Calculated properties

compound; symmetry; system; method; remark; result; expt.
HfSnO4; P2_12_12; -; DFT (LDA); doubtful: it relaxed to a cell whose proportions differ from the given one's by over 8%; energy of formation -3.0 eV per atom; -
WVS4; P-6m2; +4.5% shear strain between [0001] and [11-20]; optB86b-vdW; -; calculated band gap 0.0 eV; -
LaScO3; C2/m; -; DFT (PBE); doubtful; hole mass (harmonic mean over directions) 1.868 m_e; -
PtNi3Ge4; Pm; +0.5% biaxial strain in the (100) plane; DFT (PBEsol); -; calculated band gap 0.0 eV; -
Al2TeSe; -; 2D form; PBE0@PBE; -; calculated band gap 3.2 eV; -
WMoTe4; -; sheet; Stillinger-Weber (force field); -; mean in-plane Young's modulus of the sheet 82.17 N/m; -
SnO; -; 2D form, +4% uniaxial strain in its plane, at right angles to a shortest lattice vector; DFT (PBEsol); -; ionization potential 5.4 eV; -
GeSnSSe; R3m; -; optB88-vdW; -; mean electron mass 0.30 electron masses; -
Ni2PI; Cm; -; DFT (PBE); -; volume 18 Å³ per atom; -
Rb2WCl6; Fm-3m; at 1 GPa; DFT (r2SCAN); -; volume 26 Å³ per atom; Rb2WCl6 (Fm-3m) at ambient pressure: volume = 27.42 Å³/atom (293 K, diffraction)
Ga3AlP3As; Cm; -; PBEsol+D3(BJ); -; volume 21 Å³ per atom; -
InGa2AlS6; Cm; -; DFT (PBE); -; mean electron mass 0.19 electron masses; -